According to PBEsol+DMFT at 600 K, paramagnetic, monoclinic Ca₂RuO₄ [P2₁/c, monoclinic] has an effective mass enhancement from dynamical mean-field theory of 3.14, a DMFT-calculated electronic heat capacity coefficient per f.u. of 34.5 mJ/(mol K²), a highest DMFT-calculated instantaneous local moment along the quantization axis of 1.92 μB, a maximum persistent local magnetic moment along one axis in the paramagnetic state (DMFT) of 1.37 μB and a calculated energy gap of the paramagnetic state from dynamical mean-field theory of 0.0 eV.

According to PBEsol+DMFT at 600 K, paramagnetic, ScIr2O6 [P-31m] has an effective mass enhancement from dynamical mean-field theory of 1.51, a DMFT-calculated electronic heat capacity coefficient per f.u. of 30.6 mJ/(mol K²), a highest DMFT-calculated instantaneous local moment along the quantization axis of 1.49 μB, a maximum persistent local magnetic moment along one axis in the paramagnetic state (DMFT) of 0.50 μB and a DMFT-calculated electronic gap of the paramagnet of 0.0 eV.

According to r²SCAN+DMFT at 600 K, paramagnetic, rhombohedral ScTiN₂ [R3̄m, rhombohedral] has an effective mass enhancement from dynamical mean-field theory of 1.13, an equal-time local moment from DMFT of 1.365 μB, a DMFT persistent local moment of 0.09 μB and a DMFT-calculated electronic gap of the paramagnet of 0.0 eV.

At the PBEsol+DMFT at 600 K, paramagnetic level, Ti6SiN4 [Cmcm] shows an effective mass enhancement from dynamical mean-field theory of 1.18, a DMFT-calculated electronic heat capacity coefficient per f.u. of 18.2 mJ/(mol K²), an equal-time local moment from DMFT of 1.549 μB, a DMFT persistent local moment of 0.12 μB and a DMFT-calculated electronic gap of the paramagnet of 0.0 eV.

At the PBEsol+DMFT at 600 K, paramagnetic level, cubic CaPd₃O₄ [Pm3̄n, cubic] shows an effective mass enhancement from dynamical mean-field theory of 1.15, a DMFT-calculated electronic heat capacity coefficient per f.u. of 3.2 mJ/(mol K²), an equal-time local moment from DMFT of 0.908 μB, a DMFT persistent local moment of 0.06 μB and a DMFT-calculated electronic gap of the paramagnet of 0.0 eV. Experimentally, CaPd3O4 (Pm-3n) has a band gap of 0.12 eV (NaPt3O4-type, optical spectroscopy).

According to r²SCAN+DMFT at 600 K, paramagnetic, hexagonal ZnTi₃N₂ [P6₃/mmc, hexagonal] has an effective mass enhancement from dynamical mean-field theory of 1.17, a DMFT-calculated electronic heat capacity coefficient per f.u. of 6.1 mJ/(mol K²), an equal-time local moment from DMFT of 1.52 μB, a DMFT persistent local moment of 0.08 μB and a DMFT-calculated electronic gap of the paramagnet of 0.0 eV.

According to PBEsol+DMFT at 600 K, paramagnetic, tetragonal ZrTaN [P4/nmm, tetragonal] has an effective mass enhancement from dynamical mean-field theory of 1.04, a DMFT-calculated electronic heat capacity coefficient per f.u. of 3.9 mJ/(mol K²), an equal-time local moment from DMFT of 1.657 μB, a DMFT persistent local moment of 0.08 μB and a DMFT-calculated electronic gap of the paramagnet of 0.0 eV.

According to PBEsol+DMFT at 600 K, paramagnetic, infinite-layer CaCuO₂ has an effective mass enhancement from dynamical mean-field theory of 2.09, a DMFT-calculated electronic heat capacity coefficient per f.u. of 3.9 mJ/(mol K²), an equal-time local moment from DMFT of 0.792 μB, a DMFT persistent local moment of 0.24 μB and a DMFT-calculated electronic gap of the paramagnet of 0.0 eV. Experiment gives it a band gap of 1.5 eV.